LiZn2Ta2F15 (R-3c)
functional: r2SCAN
bulk modulus: 17 GPa

Ga2Te3 (#44)
functional: r2SCAN
volume: 32.3 Å³ per atom

Ca3AsN (Pnma)
functional: r2SCAN
volume: 21.3 Å³ per atom
measured: volume 21.54 Å³/atom (diffraction)

Hf2Pb2B (P-3m1)
functional: r2SCAN
remark: the magnetic order is undecided
largest atomic moment: 0.09 μB
magnetisation: 0.08 T
size of the spin polarisation at Fermi level: 21 %

ZrMgAs2 (#186), (10-10) slab
functional: r2SCAN
work function: 4.72 eV

SnCaTe2 (#123)
functional: r2SCAN+rVV10
calculated band gap: 0.39 eV

In3Ta6C4 (#166)
functional: r2SCAN
shear modulus: 76 GPa
Young's modulus: 197 GPa

AlZnCu2Pt4 (#123)
functional: r2SCAN
net moment: 0.00 μB per atom

SnCdLi2Te4 (#31)
functional: HSE06
calculated band gap: 1.75 eV

Cs7GeAs7S15 (P1)
functional: an optimally tuned hybrid (PBE-based, with a spin-orbit correction)
calculated excess of the least direct gap over the band gap, by the optimally tuned hybrid: 0.04 eV

RbCs6SiAs7S15 (#1)
functional: an optimally tuned hybrid with spin-orbit coupling
calculated band gap: 3.52 eV

Pa4CuTl11F32 (#8)
functional: PBE0
net moment: 0.00 μB per atom

TaSrCs2O3F3 (#160)
functional: r2SCAN
electronic permittivity by r2SCAN: 2.86

La4SnSb2 (I-42d), (100) surface
functional: RPBE
adsorption energy of N by RPBE: -2.13 eV

ordered LiMg4In0.5Ga0.5O6 (#12)
functional: r2SCAN+rVV10
calculated band gap: 3.57 eV

Hf2TiGeO8 (I-4)
functional: r2SCAN+rVV10
energy of formation: -3.28 eV per atom

ZnCN2 (I-42d)
functional: r2SCAN
net moment: 0.00 μB per atom

BaSrBe4N4 (P4/mbm)
functional: r2SCAN+rVV10
density: 4.20 g/cm³
energy above competing phases: 0 meV/atom
cohesive energy: 5.12 eV/atom

Cs2Cd2O3 (C2/m)
functional: r2SCAN
volume: 22.1 Å³ per atom

Al2Ga2Zn5Ni8Zr (#38)
functional: r2SCAN
bulk modulus: 149 GPa

Sr10As2Se7 (C2/m)
functional: HSE06
calculated least direct gap: 1.02 eV
calculated band gap with spin-orbit coupling: 0.99 eV

Ag3Mg2La3LiAs6 (#8)
functional: r2SCAN
energy of formation: -0.98 eV per atom

Pd8Zr33N30 (R32)
functional: r2SCAN
net moment: 0.00 μB per atom

YLiK2H6 (#225)
functional: r2SCAN
density: 1.92 g/cm³
cohesive energy: 2.51 eV/atom

NiWTi2 (#225)
functional: PBEsol
volume: 14.2 Å³ per atom

Hf3NbC4 (Cmmm), dilute Cu solute
functional: r2SCAN
heat of solution of Cu: 2.81 eV
heat of solution of Cu at saturation: 2.81 eV
change of volume by one atom of Cu: 9.2 Å³
excess of the heat at saturation over that from the element: 0.00 eV

Co2ThAsN (#63)
functional: r2SCAN
density: 10.06 g/cm³
cohesive energy: 5.43 eV/atom
states at Fermi level: 0.276 per eV per atom

Ti3Al2Si4 (Imm2), (001) surface
functional: RPBE
adsorption energy of H by RPBE: -0.19 eV

LaSi2 (#131)
functional: r2SCAN
remark: another defect is cheaper
energy of the cheapest swap of two unlike atoms: 5.02 eV

ZrTe3 (P-3m1)
functional: r2SCAN+rVV10
density: 6.10 g/cm³
cohesive energy: 4.12 eV/atom
measured: ZrTe3 (P21/m): density 6970 kg/m³

Y3TaN4 (C2/m)
functional: r2SCAN
calculated band gap: 0.00 eV

AlN (#223)
functional: r2SCAN
shear modulus: 81 GPa
Young's modulus: 210 GPa
measured: AlN (P63mc): shear modulus 137 GPa (ceramic, 298 K), Young's modulus 320 GPa (295 K, ultrasonic pulse-echo overlap)